* Ta2MnPt9 [No. 123], same cell size and shape as Zr2MnPt9: rSCAN calculated band gap 0.0 eV
* B3AlP3As [Pmm2]: PET-OMat-S (machine-learned potential) elastic Debye temperature 689.2 K
* Al2GeSe [No. 122], (001) in-plane biaxial strain of -1.6%: r2SCAN+D3(BJ) hole mass (harmonic mean over directions) 0.472 m_e, energy relative to the unstrained cell 4.052 meV/atom, mean in-plane stress, positive in tension -1.718 GPa
* copper zinc silicon sulfide (Cu2ZnSiS4) [No. 7], -1.5% uniaxial strain parallel to [100]: DFT (PBEsol) volume 17 Å³/atom; vs expt.: unstrained Cu2ZnSiS4 (Pmn21): volume 18.26 Å³/atom (296 K, diffraction)
* MoN [P63/mmc]: MS1 volume 10 Å³/atom; vs expt.: MoN (P63mc): volume 10.01 Å³/atom (diffraction)
* BaMg2Au3 [No. 123]: PET-OMat-S (machine-learned potential) bulk modulus 53 GPa
* Ru5Ir2Si2Ge2 [No. 156]: PET-OMat-S (machine-learned potential) (remark: without LO-TO splitting) highest zone-center phonon frequency 350 cm-1
* Mn3Fe2Co2 [No. 8]: MEAM (force field) bulk modulus 161 GPa
* antimony trisulfide (Sb2S3) [No. 167], at a pressure of 1.5 GPa: DFT-LDA mean electron effective mass 0.26 m_e
* Ta4IrMg3 [Pmmm]: HSE06 hybrid DFT density of states within about 0.2 eV of the Fermi level 0.585 states/eV per atom
* Tl3AsTe3 [R3m]: DFT (PBEsol) lowest optical phonon at the zone centre (negative if imaginary) -26.33 cm⁻¹
* HfPt2S2Se4 [No. 164], same cell size and shape as TiPt2S2Se4: r2SCAN+D3(BJ) mean distance to the nearest neighbour 2.503 Å, mean distance from the Hf site to its 6 nearest neighbours 2.535 Å
* TaW2 [No. 194]: r2SCAN meta-GGA volume 17 Å³/atom
* Sr2FeNbO6 [Fm-3m]: DFT (PBEsol) density of states within about 0.2 eV of the Fermi level 0.319 states/eV per atom, spin polarisation near the Fermi level 6.47 %, largest spin moment on one atom 3.501 μB
* Co2Ni3Al3 [Amm2], at 10 GPa: BEEF-vdW volume 11 Å³/atom
* tungsten oxytetrachloride (WOCl4) [No. 79]: optB88-vdW elastic constant C33 81.75 GPa, elastic constant C44 11.78 GPa, Poisson's ratio (Hill average) 0.230
* Pd2Ag2Sn3 [No. 38]: DFT (PBEsol) density of states within about 0.2 eV of the Fermi level 0.408 states/eV per atom
* Mg3Hg2STe4 [No. 160]: r2SCAN meta-GGA calculated smallest direct gap 0.776 eV
* Hf2Br5Cl [No. 38]: r2SCAN+D3(BJ) density 5.471 g/cm³, mean distance to the nearest neighbour 2.621 Å, lattice constant a 6.132 Å, lattice constant b 11.73 Å, lattice constant c 6.684 Å, mean distance from the Hf site to its 8 nearest neighbours 2.751 Å
* Cs2AuI3Br2 [P-1]: r2SCAN meta-GGA (remark: doubtful) mean electron effective mass 0.11 m_e
* CaPdGa [P21/c]: r2SCAN+D3(BJ)-ATM volume 20 Å³/atom
* TiCuB [Cmcm]: r2SCAN meta-GGA density of states within about 0.2 eV of the Fermi level 0.342 states/eV per atom, energy relative to the P-3m1 structure -174.2 meV/atom
* Mo2InC [No. 160]: r2SCAN meta-GGA formation energy 0.0 eV/atom
* ZrSeTe [I212121]: r2SCAN meta-GGA volume 38 Å³/atom
* β-dichromium nitride: DFT (PBEsol) bulk modulus 316 GPa; vs expt.: bulk modulus 275 GPa
* Ti6O [No. 162], -1% uniaxial strain parallel to [0001]: GFN1-xTB (tight binding) energy relative to the unstrained cell 0.550 meV/atom, uniaxial stress, positive in tension -1.822 GPa
* CH3F2NOS [P-1]: r2SCAN+D4 volume 11 Å³/atom
* CoRu6Cu5 [No. 71]: r2SCAN meta-GGA calculated band gap 0.0 eV
* Fe2Co2Sn [No. 166]: HSE03 net magnetic moment 1.9 μB/atom
* NiNbGe2 [No. 129], FM state: DFT-LDA density of states within about 0.4 eV of the Fermi level 0.606 states/eV per atom, largest spin moment on one atom 0.000 μB
* VCuCd2 [P4/mmm]: DFT (PBEsol) (remark: not the ground state) bulk modulus 96 GPa
* BiSb5Se6Te3 [P3m1]: HSE06+D3 volume 29 Å³/atom